First-principles data

crystal & symmetry & case & theory & remark & result & observed \\
\hline
rock salt LaSb(110) slab & - & film 11.4 angstroms in thickness & DFT-PBE & - & work function Φ 3.54 eV & - \\
trigonal In2AlSb3(11-20) slab & P3m1 & film 4.5 angstroms in thickness & DFT-PBE & - & electron affinity (EA) 3.46 eV & - \\
NbSe2 & - & Bi substituting for Nb in a sheet, 25% Bi & WC & - & work function Φ 5.50 eV & - \\
monoclinic YScTaNbO8 & P2 & - & SevenNet-0 (machine-learned potential) & - & V/N 12.7 Å^3/atom & - \\
trigonal Co2Pd(11-20) slab & P-3m1 & film 5.3 angstroms in thickness & DFT-PBE & - & average DOS within approximately ±0.2 eV of the Fermi level 1.080 states/eV per atom; spin polarisation near the Fermi level -74.78 %; largest single-site spin moment (m_max) 1.933 μB & - \\
Ti2VC2N & I4mm & (110) surface, 4.2 Å film & revPBE & - & average DOS within approximately ±0.2 eV of the Fermi level 0.470 states/eV per atom & - \\
trigonal GeSSe & P3m1 & two-dimensional (2D) nanosheet, 1-layer & DFT-HSE06 & doubtful & valence band maximum below the vacuum level 6.06 eV & - \\
TiCu & - & (100) thin film, ~8 Å thick, outermost Cu replaced by Co & vdW-DF-cx & - & magnetic moment per atom 0.03 μ_B/atom & - \\
trigonal NbSi3C4 & P3m1 & neutral C vacancy defect (Vac_C) (site 2 of 4), relative to the pure elements, supercell of 32 atoms & DFT-PBEsol & - & E_f 2.25 eV & - \\
rhombohedral Mg3CdSnSiO8 & R3m & - & SevenNet-0 (machine-learned potential) & - & shear modulus (VRH average) 52.27 GPa; isotropic Young's modulus in the Voigt–Reuss–Hill (VRH) scheme 139.0 GPa; highest zone-center phonon frequency of the computed cell 729.8 cm⁻¹; energy of mixing ΔE_mix (reference states: Mg4SnSiO8 and Cd4SnSiO8, both in space group F-43m) 28.94 meV/atom & - \\
InCu3O2 & R-3m & - & DFT-r2SCAN & - & average DOS within approximately ±0.2 eV of the Fermi level 0.055 states/eV per atom & - \\
monoclinic HfZrS2Se2 & Cm & two-dimensional (2D) nanosheet, 1-layer & HSE06@PBE & - & electron affinity (EA) 4.76 eV & - \\
CoAl5 & - & (001) film, about 13 Å thick ({111} on the underlying cubic axes) & DFT-PBEsol & - & work function Φ 4.15 eV & - \\
monoclinic ordered W0.5Mo0.5Si2(100) slab & C2/m & film 7.9 angstroms in thickness & optB88-vdW & - & work function Φ 4.53 eV & - \\
tetragonal GeO2 & P4_32_12 & - & DFT-PBE & - & calculated minimum direct energy gap 3.118 eV & GeO2 (rutile, P42/mnm): band gap 4.68 eV \\
monoclinic MoAs2 & C2/m & - & DFT-PBEsol & - & unit-cell parameter a 9.045 angstrom; b-axis length 3.281 angstrom; lattice parameter c 7.681 angstrom; calculated density 8.202 g/cm3; mean nearest-neighbour (NN) spacing 2.535 angstrom; interaxial angle β in the conventional cell 119.1 deg & a = 9.064, c = 7.718 Å (monoclinic, single crystal, X-ray diffraction, on the paper's own axes) \\